oxygen in P4_12_12 | rVV10 | net moment 1.00 μB/atom
Ni5Pd4CoFe in Cm, -1.5% biaxial strain in the (001) plane | PBEsol | lattice constant a 12.90 Å | lattice constant b 3.593 Å | lattice constant c 5.886 Å | density 10.52 g/cm³ | mean distance to the nearest neighbour 2.473 Å | shortest distance from Co to its first shell of neighbours 2.439 Å
BiSc4Te3 in Pmmm | vdW-DF3-opt1 | density of states within about 0.2 eV of the Fermi level 0.704 states/eV per atom
GeSi4C2 in R3m, +0.5% biaxial strain in the (0001) plane | HSE06 | density of states within about 0.4 eV of the Fermi level 0.123 states/eV per atom | energy relative to the unstrained cell 0.460 meV/atom | mean in-plane stress, positive in tension 1.016 GPa
Pb3MgS3Se in R3m, +4.5% biaxial strain in the (0001) plane | BLYP | volume 28.9 Å³/atom
Ga4Al3As7 in C2, C2 order with 48% unlike pairs | PBEsol | theoretical smallest direct gap 1.013 eV
monoclinic NbTe2 in C2/m | r2SCAN+D3(BJ) | volume 26.3 Å³/atom; vs lab value: volume = 26.20 Å³/atom (diffraction)
In2S2Te in Immm | rSCAN | density of states within about 0.2 eV of the Fermi level 0.220 states/eV per atom
GaAl3 in Pm-3m | PBEsol (remark: doubtful) | density of states within about 0.2 eV of the Fermi level 0.387 states/eV per atom
Al3Ir2Mn in P4/mmm | MACE-MPA-0 (machine-learned potential) | elastic constant C44 129.6 GPa | Poisson's ratio (Hill average) 0.238 | longitudinal speed of sound in a polycrystal 5.270 km/s | transverse speed of sound in a polycrystal 3.091 km/s | elastic Debye temperature 430.9 K
C24H20Si in P-42_1c, +1% biaxial strain in the (110) plane, other dimensions held | HSE06+D3 | theoretical band gap 5.09 eV
PdK2H6 in Fm-3m | PBEsol (remark: without LO-TO splitting) | top optical phonon 1955 cm-1